Calculated properties

## strontium dicarbide [C2/m]
AK13 results
computed energy gap: 3.78 eV

## Ag1 Ca1 F4 [I4/mcm]
PET-MAD-S 1.6 (machine-learned potential) results
B_0: 79 GPa

## rock-salt PbSe [Fm-3m], +1.2% biaxial strain in the (110) plane
LDA results
V/N: 28.0 Å3/atom
experiment: unstrained PbSe (Fm-3m): volume 28.67 Å³/atom (298 K, diffraction)

## H2HgNCl [Pmma], +1% uniaxial strain along [010], other dimensions held
r2SCAN+rVV10 results
computed energy gap: 2.85 eV

## Cd1 Mg1 Se5 Zn3 [Imm2]
r2SCAN results
directionally averaged hole effective mass (harmonic mean): 0.357 mₑ

## AlBN2 [Pm], at 5 GPa
rev-vdW-DF2 results
lowest ω_opt(Γ) (< 0 if imaginary): 280.7 cm^-1
lattice thermal conductivity at 300 K, averaged over x, y and z: 68.85 W m⁻¹ K⁻¹
κ_l,avg (300 K, no isotope scattering): 69.58 W m⁻¹ K⁻¹

## Ba2La2O5 [C2/m], on the lattice of Ba2Y2O5
r2SCAN results
lowest ω_opt(Γ) (< 0 if imaginary): 86.82 cm^-1

## C1 O1 V2 [P4/mmm]
MACE-MPA-0 (machine-learned potential) results
remark: not the ground state; without LO-TO splitting
ω_max(Γ): 447 cm^-1